Compound	Symmetry	System	Theory	Remark	Result	observed
Fe2P2O7	C2/m	(010) surface, 8.0 Å film	r²SCAN	doubtful: the cells may differ in a second way, such as a distortion that only some of them made, so their differences needn't come from the stated change	E_vac − E_CBM 3.42 eV	-
cubic Mn8CN	Fm-3m	-	BEEF-vdW	-	magnetic moment 2.08 Bohr magnetons per atom	-
orthorhombic Cd3Se2S	F222	-	PET-OMat-S (machine-learned potential)	-	bulk modulus 47 GPa	-
orthorhombic BaAl2Se2Te2	Cccm	-	SG4	-	calculated widest band gap in the vicinity of the Fermi level 2.041 eV; calculated ε(lowest unoccupied) − ε(highest occupied) 2.041 eV	-
Ca3Mg4	P63/m	(0001) surface, 8.2 Å film	r²SCAN	-	density of electronic states g(E) within roughly 0.2 eV on either side of the Fermi level 0.818 states/eV per atom	-
Sr2Pd4AuGa3	P-4m2	-	r2SCAN+SOC	doubtful: it includes the strain energy of another functional's geometry	ΔHf -0.71 eV atom⁻¹	-
hexagonal WAl5	P6_322	-	AM05	-	density of electronic states g(E) within roughly 0.4 eV on either side of the Fermi level 0.193 states/eV per atom	-
tetragonal Fe5CoPt2	I4/mmm	Vac(Pt)^0, 32 atoms per supercell	r²SCAN	-	density of electronic states g(E) within roughly 0.4 eV on either side of the Fermi level 0.779 states/eV per atom; spin polarisation in the vicinity of the Fermi level -66.27 %; net magnetic moment of the simulation cell (spin only) 67.83 Bohr magnetons; maximum local spin moment 2.993 Bohr magnetons	-
(100)-oriented orthorhombic ZrNi5B2 surface	Immm	d_slab = 5.1 Å	r²SCAN	-	work function Φ 4.46 eV	-
(0001)-oriented trigonal Rh7Ni2 surface	P-31m	d_slab = 12.8 Å	r²SCAN	-	work function Φ 5.04 eV	-
tetragonal Sr2IrPt3Ge4	P-4m2	Ge(i)^0, 30-atom cell, chemical potentials of the pure elements	r2SCAN+SOC	doubtful: it includes the strain energy of another functional's geometry	E_form 2.61 eV	-
(001)-oriented tetragonal MgLaSn surface	I4/mmm	d_slab = 8.2 Å	PBEsol	-	work function Φ 2.76 eV	-
rhombohedral Y3InO6	R-3	Ti(Y), site fraction 1/12	HISS	doubtful	calculated widest band gap in the vicinity of the Fermi level 3.808 eV	Y1.5In0.5O3 (alloy, Ia-3): band gap = 4.7 eV (film, UV-vis transmission)
rhombohedral zirconium monophosphide	R3m	Zr(i)^0, 28 atoms per supercell	AM05	-	density of electronic states g(E) within roughly 0.4 eV on either side of the Fermi level 0.375 states/eV per atom	-
(10-11)-oriented rhombohedral yttrium(III) selenide surface	R-3c	d_slab = 5.9 Å	MACE-MPA-0 (machine-learned potential)	-	surface energy per unit area 0.53 J/m2	-
rhombohedral FeGa	R-3m	Mg(Fe) (site 1 of 3), site fraction 1/13	PBEsol	-	cell parameter a 12.39 Å; length of lattice vector c 7.561 Å; average distance from the impurity site to the 12 nearest atoms 2.547 Å; lattice volume change on a per-atom basis 2.364 %	-
MgRh3In2	P-3m1	(10-10) surface, 11.6 Å film	LDA	doubtful: it includes the strain energy of another functional's geometry	surface energy per unit area 2.21 J/m2	-
(10-10)-oriented rhombohedral MgCu5 surface	R32	d_slab = 6.5 Å	r²SCAN	-	density of electronic states g(E) within roughly 0.2 eV on either side of the Fermi level 0.362 states/eV per atom	-
(11-20)-oriented rhombohedral LiAuH2 surface	R-3m	d_slab = 4.7 Å	PET-OMAD-S (machine-learned potential)	-	surface energy per unit area 0.42 J/m2	-
monoclinic Y4RuIr	C2/c	Ta(Y) (12-fold site), site fraction 1/16	HSE06	-	density of electronic states g(E) within roughly 0.4 eV on either side of the Fermi level 0.644 states/eV per atom	-
Mg2Hg2Zn3CdS8	Pm	-	HSE06	-	ΔHf -0.86 eV atom⁻¹	-
tetragonal Mg2RuPt9	P4/mmm	Vac(Pt)^0 (site 3 of 4), 24-atom cell, chemical potentials of the pure elements	SCAN	doubtful: it includes the strain energy of another functional's geometry	E_form 1.94 eV	-
(111)-oriented cubic Ti3In surface	Pm-3m	d_slab = 4.7 Å	PBEsol+DMFT	-	largest paramagnetic-state d-shell local moment at long times 0.415 Bohr magnetons; largest instantaneous d-shell magnetic moment 1.728 Bohr magnetons; mass enhancement m*/m 1.328	-
orthorhombic HfNiSi3	Cmmm	-	PBEsol	-	density of electronic states g(E) within roughly 0.2 eV on either side of the Fermi level 0.203 states/eV per atom	-